First-principles data

We ran PBE+D3(BJ) on zinc blende BP in F-43m and found that its volume is 11.4 Å³ per atom. In experiments on it, the volume is 11.77 Å³/atom (diffraction).
We ran rev-vdW-DF2 on GePb2C2 in R3m and found that its volume is 19.1 Å³ per atom.
We ran PBE on HfSiO4 in Cmmm (-3% biaxial strain in (001), no Poisson relaxation) and found that its mean distance to the nearest neighbour is 1.822 Å, its shortest distance from Hf to its first shell of neighbours is 2.020 Å and its longest distance from Hf to its first shell of neighbours is 2.041 Å.
We ran PBEsol on MnFe in P4/nmm (-1.5% biaxial strain in the (001) plane) and found that its density of states within about 0.2 eV of the Fermi level is 1.286 states/eV per atom, its mean Fermi velocity is 2.238 10⁵ m/s, its spin polarisation near the Fermi level is 43.18 %, its largest spin moment on one atom is 2.147 μB, its energy relative to the unstrained cell is 3.543 meV/atom and its mean in-plane stress, positive in tension is -3.411 GPa.
When ZnSn3O4 in Fmm2 is calculated with LDA, the formation energy is -1.44 eV per atom.
When Li4ZrS3O in Cmc21 is calculated with SevenNet-l3i5 (machine-learned potential), the volume is 18.0 Å³ per atom.
When VTiCN in P4/mmm is calculated with PBEsol, the formation energy is -1.20 eV per atom.
When LaKO2 in R-3m is calculated with PET-OMat-S+D3(BJ) (machine-learned potential), the volume is 18.4 Å³ per atom. In experiments on it, the volume is 18.49 Å³/atom (diffraction).